Simulation summary

We ran DFT-r2SCAN on hexagonal Rb3IrF8 (P63mc, No. 186) and found that its volume is 17.2 Å³ per atom.

When Hg2PBrCl (C2/m) is calculated with r2SCAN+rVV10, the volume is 24.5 Å³ per atom.

When orthorhombic Ca2ZnGe3 (Pmm2, No. 25) is calculated with DFT-r2SCAN, the volume is 22.2 Å³ per atom.

We ran DFT-r2SCAN on Pd3Cu13 (Amm2) and found that its volume is 12.2 Å³ per atom.

When Rb3CePm2Se6 (C2/m) is calculated with r2SCAN+rVV10, the volume is 32.1 Å³ per atom.

When monoclinic Ca8Pt2Sb (C2/m, No. 12) is calculated with DFT-r2SCAN, the volume is 30.6 Å³ per atom.

We ran DFT-r2SCAN on monoclinic CaAl2TeO6 (C2/c, No. 15) and found that its volume is 13.2 Å³ per atom.

We ran DFT-r2SCAN on tetragonal K4Ag3F10 (I4/mmm, No. 139) and found that its volume is 16.7 Å³ per atom.

We ran r2SCAN+rVV10 on CdH4 (P1) and found that its volume is 13.0 Å³ per atom.

We ran r2SCAN+rVV10 on tetragonal K2SeBr4 (I4/mmm, No. 139) and found that its volume is 33.3 Å³ per atom.

When tetragonal MgZrPd2Sb2 (I-42d, No. 122) is calculated with DFT-r2SCAN, the volume is 21.2 Å³ per atom.

When orthorhombic TiTaMo (Cmcm, No. 63) is calculated with DFT-r2SCAN, the volume is 16.7 Å³ per atom.

We ran DFT-r2SCAN on rhombohedral Sr3Pd8Pt (R-3m, No. 166) and found that its volume is 19.3 Å³ per atom.

We ran r2SCAN+U+rVV10 on triclinic C3H11MnNO8P2 (P-1, No. 2) and found that its volume is 8.7 Å³ per atom. When C3H11MnNO8P2 (P-1) is measured, the volume is 8.97 Å³/atom (293 K, diffraction).

We ran DFT-r2SCAN on tetragonal Ra3In2O5F2 (I4/mmm, No. 139) and found that its volume is 17.5 Å³ per atom.

When trigonal Cr5Te6 (P-31c, No. 163) is calculated with DFT-r2SCAN, the volume is 24.7 Å³ per atom.

We ran DFT-r2SCAN on Ca3Au8Sb (R3m) and found that its volume is 21.1 Å³ per atom.

When YPt5Al (P4/mmm) is calculated with DFT-r2SCAN, the volume is 16.8 Å³ per atom.

We ran r2SCAN+U on YMnW2O8 (P1) and found that its volume is 12.6 Å³ per atom.

We ran DFT-r2SCAN on Eu3Ga2 (C2/c) and found that its volume is 28.5 Å³ per atom. Experimentally, it has a volume of 30.24 Å³/atom (diffraction).

When orthorhombic UPd2Ga (Pnma, No. 62) is calculated with DFT-r2SCAN, the volume is 18.8 Å³ per atom.

When monoclinic Na3Yb2CrO6 (C2/m, No. 12) is calculated with r2SCAN+U, the volume is 12.2 Å³ per atom.

When Cs2ReI4Br2 (C2/m) is calculated with r2SCAN+rVV10, the volume is 39.0 Å³ per atom.

When Mg3IrGa3 (C2/m) is calculated with DFT-r2SCAN, the volume is 18.5 Å³ per atom.

When monoclinic CdSeO4·H2O (P21/c, No. 14) is calculated with DFT-r2SCAN, the volume is 11.6 Å³ per atom. In the lab, it shows a volume of 11.59 Å³/atom (diffraction).

When orthorhombic MgPdPt (Pnma, No. 62) is calculated with DFT-r2SCAN, the volume is 15.5 Å³ per atom.

We ran DFT-r2SCAN on trigonal Ti5Mn7 (P-3m1, No. 164) and found that its volume is 14.3 Å³ per atom.

When monoclinic Li2CaThS4 (P2/m, No. 10) is calculated with DFT-r2SCAN, the volume is 21.8 Å³ per atom.

When trigonal ZrPoS (P3m1, No. 156) is calculated with r2SCAN+rVV10, the volume is 27.9 Å³ per atom.

We ran DFT-r2SCAN on FrSmO2 (R-3m) and found that its volume is 20.3 Å³ per atom.

When orthorhombic Fe3Rh5 (Cmmm, No. 65) is calculated with DFT-r2SCAN, the volume is 13.5 Å³ per atom.

When monoclinic CdSb2Se4 (C2/m, No. 12) is calculated with r2SCAN+rVV10, the volume is 28.4 Å³ per atom.